DFT-PBEsol run on cubic Nb3VC4 (Pm-3m, no. 221) finished: Poisson's ratio (Hill average) = 0.216, longitudinal speed of sound in a polycrystal = 9.088 km/s, transverse speed of sound in a polycrystal = 5.470 km/s, elastic Debye temperature = 821.7 K
DFT-PBE run on HfGeO4 (I41/a) finished: volume = 10.6 Å³ per atom; vs experimental value: volume 10.34 Å³/atom (diffraction)
rev-vdW-DF2 run on rhombohedral SnSb2S2Te2 (R3m, no. 160) finished: volume = 27.8 Å³ per atom
MACE-MPA-0 (machine-learned potential) run on cubic TiNbMo2 (Fm-3m, no. 225) finished: bulk modulus = 182 GPa
PET-OMat-S (machine-learned potential) run on trigonal GaAlNP (P3m1, no. 156) finished: elastic constant C44 = 42.76 GPa, Poisson's ratio (Hill average) = 0.273, Vickers hardness (empirical estimate) = 7.960 GPa, longitudinal speed of sound in a polycrystal = 6.763 km/s, transverse speed of sound in a polycrystal = 3.778 km/s, elastic Debye temperature = 497.7 K
DFT-PBE run on rhombohedral ordered FeGe0.25Si0.75 (R3, no. 146), +1% biaxial strain in the (0001) plane finished: volume = 11.6 Å³ per atom
HSE06@PBE run on trigonal InGaAlP3 (P3m1, no. 156), -1% biaxial strain in the (0001) plane finished: theoretical smallest direct gap = 2.025 eV
PBE+U run on Ba2CrSbO6 (Fm-3m) finished: largest spin moment on one atom = 2.890 μB
DFT-r2SCAN run on cubic MgO (Fm-3m, no. 225), +3% uniaxial strain along [111], other dimensions held finished: theoretical smallest direct gap = 5.162 eV; vs experimental value: unstrained MgO (magnesia, Fm-3m): band gap 7.8 eV
DFT-r2SCAN run on trigonal CaGaGeH (P3m1, no. 156), +2% biaxial strain in the (0001) plane finished: electron effective mass = 0.22 electron masses
PET-OMat-S (machine-learned potential) run on La (Im-3m) finished: energy relative to the hcp structure = 107.9 meV/atom
DFT-PBEsol run on rhombohedral PbSiGe2 (R3m, no. 160) finished: volume = 26.0 Å³ per atom
DFT-PBE run on tetragonal YZnTlC2 (P-4m2, no. 115) finished: density = 6.624 g/cm³, mean distance to the nearest neighbour = 2.409 Å, lattice constant a = 4.143 Å, lattice constant c = 5.589 Å, mean distance from the Y site to its 4 nearest neighbours = 2.340 Å
PET-OMat-S (machine-learned potential) run on cubic WMn2Sn (Fm-3m, no. 225) finished: formation energy = 0.13 eV per atom
DFT-PBE run on hexagonal InBi (P6_3mc, no. 186) finished: density = 6.686 g/cm³, mean distance to the nearest neighbour = 2.963 Å, lattice constant a = 4.836 Å, lattice constant c = 7.941 Å, mean distance from the Bi site to its 4 nearest neighbours = 2.967 Å
DFT (LDA) run on Li2PtPdZn4 (R-3m), -2% uniaxial strain along [11-20] finished: volume = 13.1 Å³ per atom
DFT-PBE run on zinc-blende ZnSe (F-43m, no. 216), -1% biaxial strain in the (001) plane (remark: without LO-TO splitting) finished: highest zone-center phonon = 199 cm⁻¹; vs experimental value: unstrained ZnSe (zinc blende, F-43m): highest zone-centre phonon 205 cm⁻¹ (powder, 300 K, Raman scattering)
PET-OMat-S+D3(BJ) (machine-learned potential) run on rhombohedral Li2TaNbO6 (R3, no. 146), +2.4% uniaxial strain along [11-20] finished: energy relative to the unstrained cell = 3.380 meV/atom, uniaxial stress, positive in tension = 4.267 GPa
HSE06@PBE run on low cristobalite (SiO2), -1% uniaxial strain along [110] finished: theoretical band gap = 7.43 eV; vs experimental value: unstrained SiO2 (quartz, P3121): band gap 9.0 eV (approximate)
DFT-PBEsol run on PtFe (R-3m), -3% biaxial strain in the (0001) plane (remark: not the ground state) finished: strain normal to the (0001) plane = 1.777 %
DFT-r2SCAN run on MgNiO2 (C2/m) (remark: not the ground state) finished: hole mass (harmonic mean over directions) = 1.855 m_e, largest spin moment on one atom = 1.657 μB
optB86b-vdW run on vacancy-ordered double perovskite Rb2WCl6, -2% biaxial strain in the (111) plane finished: density of states within about 0.2 eV of the Fermi level = 1.118 states/eV per atom
MS2 run on rhombohedral Ti5C2N3 (R-3m, no. 166) finished: density of states within about 0.2 eV of the Fermi level = 0.309 states/eV per atom
PET-OMat-S (machine-learned potential) run on hexagonal SiC (P-6m2, no. 187), started as WC type (remark: doubtful: it includes the strain energy of another functional's geometry) finished: formation energy = 1.05 eV per atom; vs experimental value: SiC (phase not stated): formation enthalpy -65.3 kJ/mol (298 K, marked uncertain)
DFT-PBEsol run on monoclinic Mn3NiCu2Al6 (P2/m, no. 10), at 6 GPa finished: theoretical band gap = 0.00 eV
DFT-PBEsol run on BaPb3S2Se2 (R-3m) finished: theoretical smallest direct gap = 0.768 eV
DFT (LDA) run on tetragonal KBaTi2O6 (P4/mmm, no. 123) finished: density of states within about 0.2 eV of the Fermi level = 0.494 states/eV per atom
DFT (LDA) run on trigonal Mo4AlCP2 (P-3m1, no. 164) finished: density of states within about 0.2 eV of the Fermi level = 0.796 states/eV per atom
DFT-PBEsol run on monoclinic Si6GeSn5 (Cm, no. 8), +6.75% shear strain between [010] and [001] finished: theoretical band gap = 0.00 eV
DFT-r2SCAN run on rhombohedral Ru2PtNi2Si10 (R3m, no. 160) finished: formation energy = -0.35 eV per atom
rev-vdW-DF2 run on trigonal MoSSe (P-3m1, no. 164), at 2 GPa finished: lattice constant a = 3.233 Å, lattice constant c = 12.04 Å, density = 6.310 g/cm³, mean distance to the nearest neighbour = 2.485 Å, mean distance from the Mo site to its 6 nearest neighbours = 2.485 Å
DFT-r2SCAN run on monoclinic TiNbMo2N4 (Cm, no. 8), at 4.5 GPa finished: volume = 10.0 Å³ per atom